Computed values

In4Al2Sb3As3 (P-4m2), on the lattice of In4Ga2Sb3As3 by PET-MAD-S 1.6 (machine-learned potential) → Hill shear modulus 25.75 GPa, polycrystalline Young's modulus (Hill) 66.39 GPa, second-order elastic constant C11 90.68 GPa, second-order elastic constant C12 24.86 GPa, second-order elastic constant C13 41.05 GPa, second-order elastic constant C33 77.18 GPa
Ti₂ZnO (Cmcm, orthorhombic) by rev-vdW-DF2 → average DOS within approximately ±0.2 eV of the Fermi level 0.748 states/eV per atom
W₂Ir₃Co₃ (P6̄m2, hexagonal), -1.5% (112̄0) biaxial strain by DFT-PBEsol → out-of-plane strain normal to (112̄0) 1.174 %
Pu₂O₂S (plutonium(III) oxysulfide) (P3̄m1, trigonal) by DFT-r2SCAN → average volume per atom 17.7 Å^3/atom; vs lab value: volume 18.13 Å³/atom (diffraction)
ordered Cd₀.₃₇₅Zn₀.₆₂₅S₀.₇₅Te₀.₂₅ (P3m1, trigonal), +0.8% (0001) biaxial strain by Stillinger-Weber (force field) → average volume per atom 24.0 Å^3/atom
Hf2VRu (P4/mmm) by TM (remark: not the ground state) → net spin moment 0.56 μ_B/atom
V₇Rh (Im3̄m, cubic) by PET-OMAD-S (machine-learned potential) → lowest q = 0 optical phonon frequency ν_opt (minus sign if imaginary) 172.9 cm⁻¹
Ga₁₃P₂ (R3̄m, rhombohedral) by DFT-HSE06 (remark: doubtful: it includes the strain energy of another functional's geometry) → ΔE_f 0.03 eV per atom
Cd₂CrAl₃O₈ (R3̄m, rhombohedral), strained +1.12% in shear between [112̄0] and [0001] by DFT-HSE06 → net spin moment 0.21 μ_B/atom
NiBr2 (Pa-3) by PET-OMat-S (machine-learned potential) (remark: not the ground state) → polycrystalline longitudinal sound velocity 3.821 km s⁻¹, v_t (polycrystal) 2.017 km s⁻¹, θ_D^el 242.6 K
Cd₃MnS₃Se (Amm2, orthorhombic), -1% (001) biaxial strain by MS1 → net spin moment 0.62 μ_B/atom
EuAgAl₃ (I4mm, tetragonal) by PBEsol+SOC → average DOS within approximately ±0.2 eV of the Fermi level 1.298 states/eV per atom, maximum spin magnetic moment on a single atom 6.449 μB, max. abs. orbital moment on a single atom 0.483 μB
LaAu₆Si₂ (P4/mmm, tetragonal) by DFT-HSE06 → calculated E_g 0.00 eV
NaSrSb (P6₃/mmc, hexagonal) by PBEsol+D3 → average volume per atom 30.5 Å^3/atom
ZrCuAl (Imma, orthorhombic), +1.5% uniaxial deformation along [010] by EAM (force field) → E_strain 0.910 meV atom⁻¹, uniaxial stress (tension positive) 1.175 GPa
MnCu₂Ga (P4/mmm, tetragonal) by DFT-r2SCAN → average DOS within approximately ±0.4 eV of the Fermi level 0.328 states/eV per atom, maximum spin magnetic moment on a single atom 3.404 μB
Sc3C2 (R-3m), at 15 GPa by SCAN+rVV10 → average DOS within approximately ±0.2 eV of the Fermi level 0.440 states/eV per atom
FeCoPtAu₅ (Pmm2, orthorhombic) by AM05 → average DOS within approximately ±0.2 eV of the Fermi level 0.622 states/eV per atom, spin polarization P close to the Fermi level -54.18 %, maximum spin magnetic moment on a single atom 2.967 μB
Au2Al2SeTe3 (C2) by DFT-HSE06 (remark: doubtful: it includes the strain energy of another functional's geometry) → ΔE_f -0.45 eV per atom
SeO2 (P212121), +3.6% shear strain between [100] and [001] by HSE06+D3 → calculated direct band gap 4.801 eV, directional harmonic mean hole mass ⟨1/m_h*⟩⁻¹ 5.868 m_e, E_strain 0.969 meV atom⁻¹, σ_shear 0.532 GPa
BaCuSbTe₃ (P2₁/m, monoclinic) by r²SCAN0 → calculated direct band gap 1.920 eV
antiperovskite Ca3SnO (Pm-3m), +0.75% biaxial strain in the (110) plane by QSGW → calculated direct band gap 0.786 eV
Ta2Ir12AlGa (I4/mmm) by PET-OMat-S (machine-learned potential) → average volume per atom 14.8 Å^3/atom
Ba₂Au₂STeF₂ (P4mm, tetragonal) by PBEsol+D3 → calculated direct band gap 0.493 eV